First-principles data

Measurements on KN3 (I4/mcm) find a volume of 16.62 Å³/atom (diffraction). When KN₃ (potassium nitride) (space group R3̄m, rhombohedral) is calculated with r²SCAN+rVV10, the mean atomic volume is 19.7 Å3/atom.

When PaRu₂Ga intermetallic (space group P4/mmm, tetragonal) is calculated with DFT-r2SCAN, the ρ_calc is 12.63 g/cm^3, the cohesive energy Ec is 5.79 eV atom⁻¹ and the total density of states (TDOS) at EF is 1.068 per eV per atom.

When NaZn2ScS4 (space group P3m1) is calculated with DFT-r2SCAN, the calculated E_gap is 1.95 eV.

When Na5SbS4Br2 (space group Amm2) is calculated with DFT-PBEsol, the highest longitudinal piezoelectric stress constant is 0.52 C m⁻², the piezoelectric d coefficient for hydrostatic loading is 9.4 pC/N, the maximum thickness-extensional electromechanical coupling k_t² is 15.5 %, the minimum principal converse piezoelectric coefficient d with the field along the polar axis is -13.8 pC/N, the largest squared coupling factor of the thickness-shear mode is 59.0 % and the largest transverse piezoelectric stress coefficient e31,f of a film clamped in plane is 0.97 C m⁻².

We ran isotropic Eliashberg theory in r²SCAN on TiSiS (space group P4/nmm, tetragonal) and found that its superconducting critical temperature Tc (isotropic Migdal–Eliashberg, r2SCAN) is 0.0 K.

When Mg₂Rh intermetallic (space group I4/mmm, tetragonal) is calculated with DFT-r2SCAN, the room-temperature resistivity is 6.1 uOhm cm.

We ran BSE on r²SCAN on (H₃O)Cl (space group R3m, rhombohedral) and found that its oxygen K-edge XANES linear dichroic signal is 9.346 Mb and its Bethe-Salpeter exciton binding energy Eb of the first O 1s absorption peak is 0.8 eV.

When Rb₂Au₃TlSb₂ (rubidium gold thallium antimonide) (space group R3̄m, rhombohedral) is calculated with r²SCAN+rVV10, the calculated E_gap is 0.52 eV.

We ran DFT-r2SCAN on pyrochlore Sm₂Ti₂O₇ (remark: 4f moments left out) and found that its magnetic moment is 0.00 μB/atom.

We ran r²SCAN, for the best-conducting or the mean polarisation on IrB (space group P-6m2) and found that its Epl of the lowest plasmon mode (best-conducting or average polarization) is 13.04 eV.

When Hf₃TaSn₂B₄ (hafnium tantalum tin boride) (space group P3m1, trigonal) is calculated with DFT-PBEsol, the ρ_calc is 11.80 g/cm^3 and the total density of states (TDOS) at EF is 0.29 per eV per atom.

We ran DFT-r2SCAN on PtGa intermetallic (space group P6₃/mmc, hexagonal) (element: Ga) and found that its principal EFG component Vzz at Ga is 3.10 10²¹ V/m², its field-gradient asymmetry (Vxx − Vyy)/Vzz at the Ga nucleus is 0.00, its CQ(⁶⁹Ga) is 12.81 MHz and its ν_NQR(⁶⁹Ga) is 6.40 MHz.

We ran DFT-r2SCAN on LiMo6S8 (space group R-3) and found that its α_sol (flat surface) is 61 %, its visible light transmittance of a film 200 nm thick is 0.0 %, its ratio of the two largest principal plasma energies (smaller/larger) is 0.84, its reflectance at 555 nm is 38 %, its localised surface plasmon Q factor (−ε1/ε2) for 555 nm light is 0.00 and its absolute reflectance anisotropy between polarizations at 555 nm is 4 points.

When ordered Rb₀.₅Na₀.₅BF₄ (space group P3̄, trigonal) is calculated with DFT-HSE06, the calculated E_gap is 10.20 eV.

We ran r²SCAN+rVV10 on KCu₄P₂ (potassium copper phosphide) (space group P6₃/mmc, hexagonal) and found that its magnetic moment is 0.00 μB/atom.

When V₂Pd₂Ga intermetallic (space group I4/mmm, tetragonal) is calculated with DFT-PBE, the heat of formation is -0.29 eV atom⁻¹.

We ran r²SCAN+rVV10 on BaPtSb (barium platinum antimonide) (space group P6̄m2, hexagonal) and found that its mean atomic volume is 29.3 Å3/atom.

As measured, AlCl3 (C2/m) has a volume of 22.09 Å³/atom (diffraction). When AlCl₃ (aluminum chloride) (space group C2/m, monoclinic) is calculated with r²SCAN+rVV10, the mean atomic volume is 22.1 Å3/atom.

We ran DFT-r2SCAN on Mo2O5 (space group Cmmm) and found that its mean atomic volume is 13.1 Å3/atom.

We ran DFT-HSE06 on MnMoN2 (space group R3m) and found that its calculated E_gap is 1.35 eV.

We ran PBE, for the best-conducting or the mean polarisation on YSn₃Sb₄ (yttrium tin antimonide) (space group Pm3̄m, cubic) (wavelength: 532, thickness: 10) and found that its Epl of the lowest plasmon mode (best-conducting or average polarization) is 14.16 eV.

In the lab, KCl (Fm-3m) shows a band gap of 8.4 eV (direct). We ran DFT-HSE06 on rock-salt KCl (space group Fm3̄m, cubic) and found that its calculated E_gap is 6.41 eV.

When BiAlF₆ (bismuth aluminum fluoride) (space group R3̄, rhombohedral) is calculated with DFT-HSE06, the calculated E_gap is 7.04 eV.

We ran DFT-HSE06 on Li₂GePo₃ (space group Cmc2₁, orthorhombic) and found that its heat of formation is -0.43 eV atom⁻¹.